Computed values

Crystal; Symmetry; System; Functional; Result; measured
RuO2; Pa-3; -; LDA; E_form -1.36 eV per atom; RuO2 (P42/mnm): formation enthalpy -305 kJ/mol
InLiSe2; I4/mcm; -; HSE06@PBE; calculated minimum direct energy gap 2.122 eV; InLiSe2 (Pna21): band gap 2.83 eV (298 K)
ordered InP0.25As0.75; Cm; -; GFN1-xTB (tight binding); atomic volume 27.6 Å³ per atom; -
Bi2STe2; R3m; at 4.5 GPa; r2SCAN; calculated minimum direct energy gap 0.698 eV; Bi2STe2 (R-3m) at ambient pressure: band gap 0.22 eV (polycrystal, from the Seebeck coefficient against temperature)
ordered Mg0.5Cd0.5Cl2; P2/m; -; PET-OMat-S+D3(BJ) (machine-learned potential); incompressibility 21 GPa; -
ordered Hf0.5Zr0.5C; P4/mmm; -3% uniaxial strain along [100]; PBEsol; electronic density of states near the Fermi level (within about 0.2 eV) 0.141 states/eV per atom; -
Hf2BiKO6; I-42m; -; MACE-MPA-0 (machine-learned potential); minimum optical phonon frequency ω_min at the Γ point (imaginary modes negative) -123.3 cm⁻¹; -
CdAs2O6; P-31m; -; PET-OMat-S (machine-learned potential); atomic volume 11.6 Å³ per atom; volume 10.91 Å³/atom (293 K, diffraction)